Computed values

* cubic Ti2IrCu [Fm-3m, #225]: r2SCAN volume 14.6 Å³/atom
* Au6Ga2Ge [C2/m]: r2SCAN volume 18.2 Å³/atom
* orthorhombic ordered Ag2In0.5Ga0.5 [Cmcm, #63]: r2SCAN volume 18.1 Å³/atom
* monoclinic Li2Tl(CO3)(PO4) [P2_1/m, #11]: r2SCAN volume 12.1 Å³/atom
* orthorhombic Ba6Au5As [Immm, #71]: r2SCAN volume 31.9 Å³/atom
* monoclinic Ag2SeF6 [C2/m, #12]: r2SCAN volume 14.6 Å³/atom
* tetragonal Ag2CuF4 [I4/mmm, #139]: r²SCAN+U volume 13.8 Å³/atom
* K4Np3ZrS8 [R-3m]: r²SCAN+rVV10 volume 25.7 Å³/atom
* cubic Ba2ZnRhO6 [Fm-3m, #225]: r2SCAN volume 13.1 Å³/atom
* orthorhombic ordered W0.75Mo0.25 [Cmcm, #63]: r2SCAN volume 15.8 Å³/atom
* tetragonal YbSn [P4/mmm, #123]: r2SCAN volume 26.4 Å³/atom; vs lab value: volume 27.06 Å³/atom (diffraction)
* orthorhombic AtI (astatine monoiodide) [Cmcm, #63]: r²SCAN+rVV10 volume 43.8 Å³/atom
* orthorhombic Ca2Pt3Sn5 [Pnma, #62]: r2SCAN volume 22.0 Å³/atom
* orthorhombic Ir2PdAl8 [Immm, #71]: r2SCAN volume 15.1 Å³/atom
* Sr3OsN3 [Cmcm]: r2SCAN volume 18.4 Å³/atom
* Hf4Ti2In3 [C2/m]: r2SCAN volume 20.7 Å³/atom
* orthorhombic BaYCrO4 [Pnma, #62]: r²SCAN+U volume 13.5 Å³/atom
* rhombohedral BaCa2MgIn4 [R-3m, #166]: r2SCAN volume 31.4 Å³/atom
* orthorhombic Ru2PtGa3 [Cmmm, #65]: r2SCAN volume 13.8 Å³/atom
* tetragonal YSc2Au2 [P4/mbm, #127]: r2SCAN volume 22.2 Å³/atom
* triclinic C16H13ClO2 [P1, #1]: r²SCAN+rVV10 volume 9.9 Å³/atom
* tetragonal Zr4RuCu3 [P4/mmm, #123]: r2SCAN volume 17.3 Å³/atom
* TiFeCo2Ir2Al2 [P-4m2]: r2SCAN volume 13.1 Å³/atom
* Zr2TiIn [P4/mmm]: r2SCAN volume 21.2 Å³/atom